Ag2Zn2AlGaSe6 (P1), -4.5% [010] uniaxial strain; r2SCAN+D3(BJ); cell volume per atom: 23.3 Å³/atom
URuGa5 (P4/mmm); PET-OMat-S (machine-learned potential) (remark: not the ground state); cell volume per atom: 18.3 Å³/atom
Mo3Si2 (P4/mbm); HSE06 hybrid DFT; cell volume per atom: 14.0 Å³/atom
TeSeO4 (C2); rev-vdW-DF2; cell volume per atom: 15.6 Å³/atom; vs lab value: TeSeO4 (P1): volume = 15.14 Å³/atom (diffraction)
Rb2CoF6 (Fm-3m); DFT (PBEsol) (remark: doubtful); cell volume per atom: 16.4 Å³/atom; vs lab value: volume = 16.82 Å³/atom (diffraction)
In2Al2BP5 (Cm), ε_biax = -1.2% in the (010) plane; PET-MAD-S 1.6 (machine-learned potential); cell volume per atom: 20.0 Å³/atom
TaNb4N5 (R-3m); r2SCAN meta-GGA; cell volume per atom: 10.7 Å³/atom
Mg2TiCd (P4/mmm); WC; cell volume per atom: 19.2 Å³/atom
Cd5Se4Te (R3m); DFT (PBEsol); cell volume per atom: 29.4 Å³/atom
TaMoSi2C4 (P3m1); MACE-MPA-0 (machine-learned potential); cell volume per atom: 12.1 Å³/atom
HfZrIr2Co2In2 (P-4m2), ε_biax = -2.4% in the (001) plane; SevenNet-0 (machine-learned potential); cell volume per atom: 16.5 Å³/atom
pyrite-type PbO2 (Pa-3); DFT-LDA; cell volume per atom: 12.6 Å³/atom; vs lab value: PbO2 (P42/mnm): volume = 13.88 Å³/atom (diffraction)